rhombohedral Sr2Au3Sb3O8 [No. 155] by SevenNet-0 (machine-learned potential) => formation energy -1.07 eV/atom
orthorhombic Cr2MoO6 [No. 41] by DFT (r2SCAN) => magnetic moment 0.67 μB/atom
cubic cadmium titanate by DFT (PBEsol) => energy relative to the R-3 structure 199.5 meV/atom
rhombohedral Bi3SbTe6 [No. 160] by hybrid DFT (HSE06) => theoretical band gap 0.65 eV
wurtzite MgTe [P63mc] by DFT (PBEsol) => lattice constant a 4.562 Å, lattice constant c 7.414 Å, density 3.775 g/cm³, mean distance to the nearest neighbour 2.788 Å, shortest distance from Mg to its first shell of neighbours 2.788 Å, longest distance from Mg to its first shell of neighbours 2.794 Å [observed: a = 4.529 Å (wurtzite), density = 3.85 g/cm³ (wurtzite)]
zinc-blende GaSb [F-43m], on the lattice of GaBi by HSEsol => theoretical band gap 0.00 eV [observed: unstrained GaSb (cubic, F-43m): band gap = 0.72 eV (300 K)]
hexagonal RuAsBr [No. 187] by DFT (PBE) => magnetic moment 0.00 μB/atom
NaAgHgO2 [I4mm] by DFT (PBEsol) => volume 15.3 Å³/atom
Sr2TiRuO6 [I4/m] by optB86b-vdW => density of states within about 0.2 eV of the Fermi level 0.560 states/eV per atom
ScGaO3 [Pnma] by MACE-MPA-0 (machine-learned potential) => energy relative to the C2/m structure -8.18 meV/atom
tetragonal ScBa2TaO6 [No. 123] by SevenNet-0 (machine-learned potential) => lowest optical phonon at the zone centre (negative if imaginary) 27.87 cm⁻¹
face-centered cubic palladium by DFT (PBEsol) => elastic Debye temperature 287.2 K [observed: Debye temperature = 274 K (compiled low-temperature limit)]
tetragonal Fe2Co3Ag3 [No. 99] by EAM (force field) => bulk modulus 138 GPa
4H-Si [P63/mmc] by DFT (PBEsol) => shear modulus (Hill average) 60.82 GPa, Young's modulus (Hill average) 150.1 GPa, elastic constant C11 183.7 GPa, elastic constant C12 56.03 GPa, elastic constant C13 40.99 GPa [observed: Si (Fd-3m): shear modulus = 65.97 GPa (298 K, quasi-isotropic), Young's modulus = 169 GPa (along cantilever length)]
CoNiCu [I4mm] by DFT (PBEsol) => volume 10.7 Å³/atom
monoclinic CoNiGeSi [No. 4] by PET-OMat-S (machine-learned potential) => formation energy -0.33 eV/atom